Compound  Space group  Functional  Result  experimental value
ScInSSe  R3m  SevenNet-0 (machine-learned potential)  G$_{VRH}$ 12.44 GPa; Hill-averaged Young's modulus 32.91 GPa; elastic stiffness constant C$_{11}$ 56.91 GPa; elastic stiffness constant C$_{12}$ 21.11 GPa; elastic stiffness constant C$_{13}$ 18.10 GPa; elastic stiffness constant C$_{33}$ 50.99 GPa  -
ScAlWO6  P-31c  MACE-MPA-0 (machine-learned potential)  G$_{VRH}$ 83.78 GPa; Hill-averaged Young's modulus 214.4 GPa; elastic stiffness constant C$_{11}$ 320.6 GPa; elastic stiffness constant C$_{12}$ 132.7 GPa; elastic stiffness constant C$_{13}$ 99.75 GPa; elastic stiffness constant C$_{33}$ 203.1 GPa  -
LaZr$_5$Al$_4$  P4/mmm  PET-OMat-S (machine-learned potential)  G$_{VRH}$ 38.02 GPa; Hill-averaged Young's modulus 98.61 GPa; elastic stiffness constant C$_{11}$ 122.7 GPa; elastic stiffness constant C$_{12}$ 62.04 GPa; elastic stiffness constant C$_{13}$ 60.02 GPa; elastic stiffness constant C$_{33}$ 118.7 GPa  -
SrYGa  P4/nmm  MACE-MPA-0 (machine-learned potential)  G$_{VRH}$ 18.32 GPa; Hill-averaged Young's modulus 46.46 GPa; elastic stiffness constant C$_{11}$ 59.89 GPa; elastic stiffness constant C$_{12}$ 17.79 GPa; elastic stiffness constant C$_{13}$ 23.38 GPa; elastic stiffness constant C$_{33}$ 52.05 GPa  -
Fe$_5$Ni$_3$  R32  PET-OMat-S (machine-learned potential)  G$_{VRH}$ 41.68 GPa; Hill-averaged Young's modulus 115.9 GPa; elastic stiffness constant C$_{11}$ 227.9 GPa; elastic stiffness constant C$_{12}$ 130.0 GPa; elastic stiffness constant C$_{13}$ 164.9 GPa; elastic stiffness constant C$_{33}$ 205.2 GPa  -
MgScInGa  Pmmm  PET-OMat-S (machine-learned potential)  G$_{VRH}$ 38.70 GPa; Hill-averaged Young's modulus 95.72 GPa; Poisson's ratio ν$_H$ in the Hill approximation 0.237; longitudinal acoustic velocity (polycrystalline average) 4.654 km/s; isotropic aggregate V$_S$ 2.733 km/s; θ$_D$ from the mean sound velocity 330.4 K  -
Ba2SrAs2  P-3m1  LDA  G$_{VRH}$ 14.44 GPa; Hill-averaged Young's modulus 38.34 GPa; elastic stiffness constant C$_{11}$ 59.27 GPa; elastic stiffness constant C$_{12}$ 34.24 GPa; elastic stiffness constant C$_{13}$ 23.67 GPa; elastic stiffness constant C$_{33}$ 54.77 GPa  -
cristobalite-type BPO4  I-4  PET-OMAD-S (machine-learned potential)  G$_{VRH}$ 59.39 GPa; Hill-averaged Young's modulus 131.2 GPa; elastic stiffness constant C$_{11}$ 143.3 GPa; elastic stiffness constant C$_{12}$ -38.38 GPa; elastic stiffness constant C$_{13}$ 41.98 GPa; elastic stiffness constant C$_{33}$ 153.7 GPa  -
Ca$_2$CuO$_2$Cl  R$\bar{3}$m  PET-OMAD-S+D3(BJ) (machine-learned potential)  G$_{VRH}$ 31.04 GPa; Hill-averaged Young's modulus 81.10 GPa; elastic stiffness constant C$_{11}$ 113.5 GPa; elastic stiffness constant C$_{12}$ 49.04 GPa; elastic stiffness constant C$_{13}$ 46.08 GPa; elastic stiffness constant C$_{33}$ 118.4 GPa  -
Pb$_2$CdSnTe$_4$  R$\bar{3}$m  GGA-PBEsol  G$_{VRH}$ 19.90 GPa; Hill-averaged Young's modulus 52.46 GPa; elastic stiffness constant C$_{11}$ 73.64 GPa; elastic stiffness constant C$_{12}$ 32.42 GPa; elastic stiffness constant C$_{13}$ 38.48 GPa; elastic stiffness constant C$_{33}$ 66.67 GPa  -
Zn$_3$MoN$_4$  I$\bar{4}$2m  GGA-PBEsol  G$_{VRH}$ 60.61 GPa; Hill-averaged Young's modulus 161.5 GPa; elastic stiffness constant C$_{11}$ 215.9 GPa; elastic stiffness constant C$_{12}$ 132.1 GPa; elastic stiffness constant C$_{13}$ 134.9 GPa  -
GaAl$_5$Sb$_6$  C222  GGA-PBEsol  G$_{VRH}$ 29.12 GPa; Hill-averaged Young's modulus 73.95 GPa; Poisson's ratio ν$_H$ in the Hill approximation 0.270; Vickers hardness (empirical model) 4.397 GPa; longitudinal acoustic velocity (polycrystalline average) 4.566 km/s  -
Ca$_4$SeTe$_3$  Cmmm  PET-OMAD-S (machine-learned potential)  G$_{VRH}$ 26.45 GPa; Hill-averaged Young's modulus 65.17 GPa; Poisson's ratio ν$_H$ in the Hill approximation 0.232; longitudinal acoustic velocity (polycrystalline average) 4.169 km/s; isotropic aggregate V$_S$ 2.464 km/s; θ$_D$ from the mean sound velocity 262.6 K  -
InGa$_3$AlAs$_2$Sb$_3$  Cm  MACE-MPA-0+D3(BJ) (machine-learned potential)  G$_{VRH}$ 24.71 GPa; Hill-averaged Young's modulus 64.65 GPa; highest Γ-point phonon frequency of the simulation cell 317.8 cm⁻¹; mixing energy relative to Ga$_4$AlAs$_2$Sb$_3$ and In$_4$AlAs$_2$Sb$_3$ in the Cm structure 10.41 meV atom⁻¹; Poisson's ratio ν$_H$ in the Hill approximation 0.308; Vickers hardness (empirical model) 3.731 GPa  -
HfV$_3$S$_6$  R$\bar{3}$  GGA-PBEsol  G$_{VRH}$ 39.25 GPa; Hill-averaged Young's modulus 96.88 GPa; elastic stiffness constant C$_{11}$ 94.89 GPa; elastic stiffness constant C$_{12}$ 30.35 GPa; elastic stiffness constant C$_{13}$ 41.21 GPa; elastic stiffness constant C$_{33}$ 146.3 GPa  -
CoIrSi4  R-3m  PET-OMat-S (machine-learned potential)  G$_{VRH}$ 46.31 GPa; Hill-averaged Young's modulus 127.2 GPa; elastic stiffness constant C$_{11}$ 223.8 GPa; elastic stiffness constant C$_{12}$ 110.5 GPa; elastic stiffness constant C$_{13}$ 158.7 GPa; elastic stiffness constant C$_{33}$ 214.5 GPa  -
Ca$_2$FeO$_2$F$_2$  I4/mmm  HSE  G$_{VRH}$ 52.07 GPa; Hill-averaged Young's modulus 134.2 GPa; elastic stiffness constant C$_{11}$ 221.2 GPa; elastic stiffness constant C$_{12}$ 130.4 GPa; elastic stiffness constant C$_{13}$ 34.88 GPa; elastic stiffness constant C$_{33}$ 158.9 GPa  -
HgAlSbTe  R3m  GGA-PBEsol  G$_{VRH}$ 20.66 GPa; Hill-averaged Young's modulus 54.14 GPa; elastic stiffness constant C$_{11}$ 76.67 GPa; elastic stiffness constant C$_{12}$ 32.09 GPa; elastic stiffness constant C$_{13}$ 30.40 GPa  -
InSiCN  P3m1  PET-OMAD-S (machine-learned potential)  G$_{VRH}$ 100.5 GPa; Hill-averaged Young's modulus 251.7 GPa; elastic stiffness constant C$_{11}$ 298.8 GPa; elastic stiffness constant C$_{12}$ 100.1 GPa; elastic stiffness constant C$_{13}$ 79.00 GPa; elastic stiffness constant C$_{33}$ 418.8 GPa  -
Al₂STeSe  #9  GGA-PBEsol  G$_{VRH}$ 18.33 GPa; Hill-averaged Young's modulus 45.24 GPa; highest Γ-point phonon frequency of the simulation cell 465.6 cm⁻¹; mixing energy relative to Al$_2$SSe$_2$ and Al$_2$STe$_2$ in the Imm2 structure 8.047 meV atom⁻¹; Poisson's ratio ν$_H$ in the Hill approximation 0.234; longitudinal acoustic velocity (polycrystalline average) 3.757 km/s  -
Mo$_2$RuNi  Cmmm  MACE-MPA-0 (machine-learned potential)  G$_{VRH}$ 92.40 GPa; Hill-averaged Young's modulus 246.9 GPa; Poisson's ratio ν$_H$ in the Hill approximation 0.336; longitudinal acoustic velocity (polycrystalline average) 5.998 km/s; isotropic aggregate V$_S$ 2.981 km/s; θ$_D$ from the mean sound velocity 412.8 K  -
Bi2OTe2  Cmc21  PET-OMat-S (machine-learned potential)  G$_{VRH}$ 10.60 GPa; Hill-averaged Young's modulus 27.91 GPa; Poisson's ratio ν$_H$ in the Hill approximation 0.317; longitudinal acoustic velocity (polycrystalline average) 2.276 km/s; isotropic aggregate V$_S$ 1.179 km/s; θ$_D$ from the mean sound velocity 126.4 K  -
GaAs (gallium arsenide)  Cmc2$_1$  GGA-PBEsol  G$_{VRH}$ 42.36 GPa; Hill-averaged Young's modulus 105.6 GPa; Poisson's ratio ν$_H$ in the Hill approximation 0.246; longitudinal acoustic velocity (polycrystalline average) 4.872 km/s; isotropic aggregate V$_S$ 2.828 km/s; θ$_D$ from the mean sound velocity 330.1 K  GaAs (F-43m): shear modulus = 46.6 GPa, Young's modulus = 118 GPa, Poisson's ratio = 0.24, transverse speed of sound = 3.35 km/s (300 K), Debye temperature = 362 K (273.2 K, calorimetric); GaAs (cubic, F-43m): longitudinal speed of sound = 5.2 km/s
Cs3Ga3Sb2AsH3  R3  GGA-PBEsol  G$_{VRH}$ 18.27 GPa; Hill-averaged Young's modulus 45.35 GPa; highest Γ-point phonon frequency of the simulation cell 1592 cm⁻¹; mixing energy relative to CsGaSbH and CsGaAsH in the P3m1 structure 0.252 meV atom⁻¹; Poisson's ratio ν$_H$ in the Hill approximation 0.241; longitudinal acoustic velocity (polycrystalline average) 3.297 km/s  -